First-principles data

crystal & symmetry & case & theory & remark & result & measured \\
\hline
Cu & Fm3̄m & - & DFT-PBEsol & - & stiffness matrix element C44 92.62 GPa & C44 = 75.46 GPa (fcc, 300 K, resonant ultrasound spectroscopy) \\
LaO & R3m & - & DFT-PBE & doubtful & electronic density of states near the Fermi level (within about 0.4 eV) 1.304 states/eV per atom & - \\
zinc-blende Si₀.₅Ge₀.₅ & - & - & DFT-PBEsol & - & incompressibility 82 GPa & - \\
BaSrZrSnO₆ & P4/nmm & - & MACE-MPA-0 (machine-learned potential) & - & formation energy -2.8 eV atom⁻¹ & - \\
GeSi₂O₆ & C222 & - & mBJ & - & calculated VBM–CBM gap 7.0 eV & - \\
AsI₃ & - & 2D slab, biaxially strained in plane by +1% & HSE06@PBE & - & electron affinity χ 3.6 eV & - \\
Ba₂ZrTiO₆ & P4/mmm & uniaxially strained by +1.6% along [001] & DFT-HSE06 & - & calculated VBM–CBM gap 3.6 eV & unstrained Ba2ZrTiO6 (alloy, Pm-3m): band gap = 3.3 eV (diffuse reflectance) \\
La₂RuAlO₆ & P4/mmm & - & DFT-PBE & doubtful & net spin moment 0.1 μB/atom & - \\